First-principles data

- CdGeI6, freestanding sheet: DFT (LDA) computed direct band gap 0.364 eV
- AlGaNP in Pmc21, ε_biax = -0.75% in the (001) plane: DFT-PBEsol (remark: doubtful: the gap is so narrow that the bands may be crossed or inverted) computed direct band gap 0.249 eV
- RbGeBr2I in P4/mmm: DFT-HSE06 computed direct band gap 0.791 eV
- SnSrSe2 in R-3m: LDA (VWN) computed direct band gap 0.970 eV
- ZnHg2Be3Te6 in P3m1: DFT-HSE06 computed direct band gap 1.365 eV
- Hf2ZrS6, freestanding sheet: r²SCAN+rVV10 computed direct band gap 1.570 eV
- wurtzite InN in P63mc: DFT-HSE06 computed direct band gap 0.692 eV; vs experiment: band gap 0.69 eV
- ordered Cd0.2Hg0.2Zn0.6Te in Cm: PBE+D4 computed direct band gap 0.526 eV
- ordered CuInS1.5Se0.5 in C2, constrained to the Cu2Ga2S3Se lattice: vdW-DF-C09 computed direct band gap 0.449 eV; vs experiment: CuInS1.5Se0.5 (alloy, I-42d): band gap 1.3 eV (film, spray pyrolysis)
- ordered LiCl0.5Br0.5 in P3m1, ε_biax = +2% in the (0001) plane: GW (G₀W₀@PBEsol) computed direct band gap 7.793 eV
- hexagonal LaBr3 in P63/m: WC computed direct band gap 3.026 eV; vs experiment: band gap 5.9 eV
- ordered Sc0.25In0.5Ga0.25N in Cm, pressurized to 5 GPa: revTPSS computed direct band gap 0.915 eV
- ordered PbZr0.5Ti0.5O3 in P4/mmm, initial space group Cmmm: rSCAN computed direct band gap 2.705 eV
- SiHfO4 in Cmmm: GW (G₀W₀@PBE) computed direct band gap 3.795 eV
- ordered Hf0.25Zr0.75Se2 in P-43m: DFT (LDA) computed direct band gap 0.396 eV
- ordered In1.5Ga0.5S3 in R3: GW (G₀W₀@PBE) computed direct band gap 1.169 eV
- Ba2ZrPbO6 in P4/mmm, +0.5% biaxial strain in the (110) plane: HSE06@PBE computed direct band gap 3.035 eV
- MoHfLi2O6 in C2, -2.4% biaxial (010) strain at constant perpendicular cell length: PW91 computed direct band gap 2.608 eV
- ottemannite Sn2S3 in Pnma: DFT-HSE06 computed direct band gap 1.165 eV
- ordered CsCdCl1.5Br1.5 in P-6m2, ε_biax = +1% in the (10-10) plane: DFT (LDA) computed direct band gap 2.891 eV
- ordered Cd0.5Hg0.5S0.5Se0.5 in R3m: DFT-HSE06 computed direct band gap 0.783 eV
- InAl5N6 in P3m1: DFT-HSE06 computed direct band gap 2.632 eV
- AlGaO3 in Cm, -0.8% [001] uniaxial strain: HSEsol computed direct band gap 5.093 eV; vs experiment: AlGaO3 (alloy, R-3c): band gap 6.45 eV (film, XPS energy-loss onset)
- MgGeTi2O6 in R3, ε_biax = +3% in the (11-20) plane: DFT-PBEsol computed direct band gap 2.030 eV
- PbSc2B2Se7 in R32: DFT-PBEsol computed direct band gap 1.863 eV
- ordered Hf0.75Zr0.25O2 in Pmm2: PBE0@PBE computed direct band gap 7.236 eV
- sodium bromide in Fm-3m, constrained to the NaCl lattice: DFT-HSE06 computed direct band gap 5.938 eV; vs experiment: unstrained NaBr (NaCl structure, Fm-3m): band gap 7.5 eV (approximate value)
- potassium nitrate in R3m, +2% [1-100] uniaxial strain: GLLB-SC computed direct band gap 5.514 eV
- GeSi2 in P3m1: GW (G₀W₀@PBE) computed direct band gap 1.839 eV
- ordered NaTa0.5Nb0.5O3 in R3, +0.5% [0001] uniaxial strain: DFT-PBEsol computed direct band gap 2.579 eV
- SnSi5 in C2/m, ε_biax = +3% in the (100) plane: DFT (LDA) (remark: doubtful: the gap is so narrow that the bands may be crossed or inverted) computed direct band gap 0.309 eV
- CsPt2Se3 in R-3m, +1% biaxial strain in the (10-10) plane: DFT-PBE computed direct band gap 0.994 eV